Calculated properties

[MACE-MPA-0 (machine-learned potential)] tetragonal Y-Ir-Ga compound YIrGa5 (space group P4/mmm, no. 123): lowest zone-center optical phonon frequency (negative if imaginary) = 71.37 cm^-1
[SevenNet-l3i5 (machine-learned potential)] orthorhombic Sr2PdO4 (strontium palladium oxide) (space group Cmmm, no. 65): polycrystalline shear modulus in the Voigt-Reuss-Hill approximation = 41.47 GPa, isotropic Young's modulus in the Voigt–Reuss–Hill (VRH) scheme = 106.8 GPa, Voigt-Reuss-Hill Poisson ratio ν_VRH = 0.288, longitudinal acoustic velocity (polycrystalline average) = 5.420 km s⁻¹, speed of sound (shear waves, polycrystal) = 2.959 km s⁻¹, elastic Debye temperature θD = 379.8 K
[HISS] tetragonal Hf-In-Ga compound HfIn2Ga (space group I-4m2, no. 119): lowest zone-center optical phonon frequency (negative if imaginary) = 60.23 cm^-1
[r²SCAN] monoclinic Na2YInO4 (sodium yttrium indium oxide) (space group P2/m, no. 10): In-site bond length averaged over the 6 nearest neighbours = 2.232 angstrom
[SevenNet-0 (machine-learned potential)] LaAu2ZnGe2 (space group P-3m1) (remark: doubtful: it relaxed to a cell whose proportions differ from the given one's by over 8%): lowest zone-center optical phonon frequency (negative if imaginary) = 28.35 cm^-1
[Tersoff (force field)] rhombohedral CSi3 (space group R3m, no. 160): mean atomic volume = 14.5 Å³ per atom
[r²SCAN] tetragonal AgInTe2 (silver indium telluride) (space group P-4m2, no. 115): mean atomic volume = 34.1 Å³ per atom; vs lab value: AgInTe2 (I-42d): volume 33.02 Å³/atom (diffraction)
[MACE-MPA-0 (machine-learned potential)] KHCl2 (space group C2/c) (remark: doubtful: it relaxed to a cell whose proportions differ from the given one's by over 8%): polycrystalline shear modulus in the Voigt-Reuss-Hill approximation = 3.29 GPa, isotropic Young's modulus in the Voigt–Reuss–Hill (VRH) scheme = 8.96 GPa, Voigt-Reuss-Hill Poisson ratio ν_VRH = 0.364, longitudinal acoustic velocity (polycrystalline average) = 3.075 km s⁻¹, speed of sound (shear waves, polycrystal) = 1.420 km s⁻¹, elastic Debye temperature θD = 156.3 K
[LDA] tetragonal HfTaSi2 (hafnium tantalum silicide) (space group P4/mmm, no. 123), in the HfTaAl2 lattice (remark: doubtful): average electron speed at the Fermi level = 4.876 10⁵ m/s
[DD-RSH-CAM] tetragonal NaLiIn2Se4 (sodium lithium indium selenide) (space group I-4, no. 82): theoretical energy gap = 3.10 eV
[LAK] rhombohedral Cl2Li5N (space group R-3m, no. 166) (remark: doubtful: it includes the strain energy of another functional's geometry): formation energy from the elements = -1.32 eV/atom
[HSE06] tetragonal GeSe5Sr4 (space group I4, no. 79) (remark: without LO-TO splitting): highest phonon wavenumber at q = 0 (without LO–TO splitting) = 194 cm^-1